When Zr5VC2N4 (P-6m2) is calculated with r2SCAN+SOC, the computed band gap is 0.00 eV.
When HfAu (No. 51) is calculated with DFT (LDA), the N(E) within ~0.2 eV of E_F is 1.018 states/eV per atom and the average electron speed at the Fermi level is 3.469 10⁵ m/s.
In the lab, CdAl2Se4 (I-4) shows a volume of 25.20 Å³/atom (diffraction). We ran vdW-DF-cx on defect chalcopyrite CdAl2Se4 (I-4) and found that its cell volume per atom is 25.9 A^3/atom.
We ran DFT (r2SCAN) on Cu2SnSeTe2 (No. 36) and found that its ρ is 5.969 g/cm³, its average nearest-neighbor distance is 2.511 angstrom, its unit-cell edge length a is 12.72 angstrom, its lattice parameter b is 7.266 angstrom, its unit-cell edge length c is 6.981 angstrom and its average distance from the Sn site to its 4 nearest neighbors is 2.727 angstrom.
We ran r2SCAN0 on SrMg2N2 (No. 164) (-1% equibiaxial strain in (0001)) and found that its computed band gap is 4.04 eV.
When MgScGa2 (No. 123) is calculated with HISS, the computed band gap is 0.00 eV.
When InGa6P7 (No. 160) is calculated with DFT (PBEsol), the single-crystal elastic constant C13 is 40.06 GPa, the single-crystal elastic constant C33 is 168.2 GPa, the single-crystal elastic constant C44 is 42.75 GPa, the Poisson's ratio ν_H in the Hill approximation is 0.251, the estimated Vickers hardness (empirical correlation) is 7.332 GPa and the speed of sound (longitudinal, polycrystalline) is 5.846 km/s.
When Mg2Cu2Al (No. 71) is calculated with EAM (force field) (remark: without LO-TO splitting), the maximum zone-center phonon frequency (no LO-TO splitting) is 303 cm⁻¹.